DFT results

According to GGA-PBEsol, Ir8Li3HgGe4 in I4/mmm has a volume of 14 Å³ per atom.
According to GGA-PBEsol, Ni₂O₇PV in Cm, #8 (spins parallel) has a volume of 11 Å³ per atom.
At the GGA-PBEsol level, In₂LaMgPd₄ in R3̄m, #166 shows a volume of 19 Å³ per atom.
According to HSE06 hybrid DFT, InNbO₄ (indium orthoniobate) in P2/c, #13 has a volume of 12 Å³ per atom. Measurements on it find a volume of 11.96 Å³/atom (diffraction).
At the SOGGA level, NiSeTe in P213 shows a volume of 18 Å³ per atom.
According to PET-OMAD-S (machine-learned potential), BCaLiN₂ in I4̄m2, #119 has a volume of 16 Å³ per atom.
According to SevenNet-0 (machine-learned potential), CdHg₂MgSe₄ in I4̄2m, #121 has a volume of 30 Å³ per atom.
At the GGA-PBEsol level, MnNa₂O₆Te in R3, #146 (spins alternating (10-11) planes) shows a volume of 12 Å³ per atom.
At the GGA-PBEsol level, MoNb₂Ru in Fm3̄m, #225 shows a volume of 16 Å³ per atom.
At the MEAM (force field) level, CrMn in P4/nmm, #129 shows a volume of 12 Å³ per atom.
At the r2SCAN meta-GGA level, SnTi₃ in Pmmn, #59 (+1% uniaxial strain along [001]) shows a volume of 18 Å³ per atom.
According to GGA-PBEsol, Rh3Ni5 in I-4m2 has a volume of 12 Å³ per atom.
At the GGA-PBEsol level, InF₃ (indium(III) fluoride) in R3̄c, #167 shows a volume of 15 Å³ per atom. As measured, InF3 (R-3c) has a volume of 15.19 Å³/atom (diffraction).
According to PET-OMat-S (machine-learned potential), CoIn₂ in Fddd, #70 (at 5 GPa) has a volume of 18 Å³ per atom. In experiments on CoIn2 (Fddd) at ambient pressure, the volume is 18.46 Å³/atom (diffraction).
According to PET-OMat-S (machine-learned potential), TaAs (tantalum monoarsenide) in I4₁md, #109 (+1% uniaxial strain along [100]) has a volume of 18 Å³ per atom.
At the r²SCAN+D3(BJ) level, Ca₃Pt₄Y in I4/mmm, #139 (-1.5% uniaxial strain along [001]) shows a volume of 20 Å³ per atom.
At the GGA-PBEsol level, Al₄NP₂Sb in Amm2, #38 (Pm order with 62% unlike pairs) shows a volume of 19 Å³ per atom.
At the r2SCAN meta-GGA level, Au₅S₄Sb in P1̄, #2 shows a volume of 22 Å³ per atom.
At the r²SCAN+rVV10 level, Mo2S2SeTe in P3m1 shows a volume of 20 Å³ per atom.
According to r2SCAN meta-GGA, Nb₂PtV₂ in P2/m, #10 has a volume of 16 Å³ per atom.
At the r2SCAN meta-GGA level, Ge₂MgNi in Cmcm, #63 shows a volume of 16 Å³ per atom.
At the GGA-PBEsol level, BeNaP in P6₃/mmc, #194 shows a volume of 17 Å³ per atom.
According to SOGGA11, Np (neptunium) in P4/nmm, #129 has a volume of 17 Å³ per atom. Measurements on Np (Pnma) find a volume of 19.22 Å³/atom (diffraction).
At the GGA-PBEsol level, AlBi₂In₃P₂ in P1, #1 shows a volume of 29 Å³ per atom.